First-principles data

With r²SCAN+rVV10, we obtain for CuHgInTe₃ [No. 20] a volume of 31.4 Å³/atom. With r²SCAN, we obtain for a (100) slab of Ca₃AuN [No. 221] an adsorption energy of O by r2SCAN of -3.04 eV. Calculations on Ca12RhV7O32 [P1] with HSE06 yield a calculated band gap of 2.79 eV. Calculations on a (113) slab of Mg₃RhSn [No. 63] with GGA-PBEsol yield a surface energy of 1.05 J/m2. In the lab, AgGaTe2 (I-42d) shows a band gap of 1.32 eV. Calculations on AgGaTe₂ [No. 122] with HSE06 with spin-orbit coupling yield a calculated band gap of 0.95 eV. Calculations on a cobalt dopant on a nitrogen site in C₅H₄O₂N₄ [No. 2] with r²SCAN+rVV10, against HSE06's band edges yield a defect's donor level, below the conduction-band bottom of 2.39 eV, a defect's acceptor level, above the valence-band top of 2.32 eV and a defect's deepest level, from the nearer band edge of 0.83 eV. With r²SCAN, we obtain for ordered Mg₂Ge₀.₅Si₀.₅ [No. 166] a volume of 21.2 Å³/atom. With r²SCAN, we obtain for Hf₂₄SnSi₇O₆₄ [No. 111] a net moment of 0.00 μB/atom.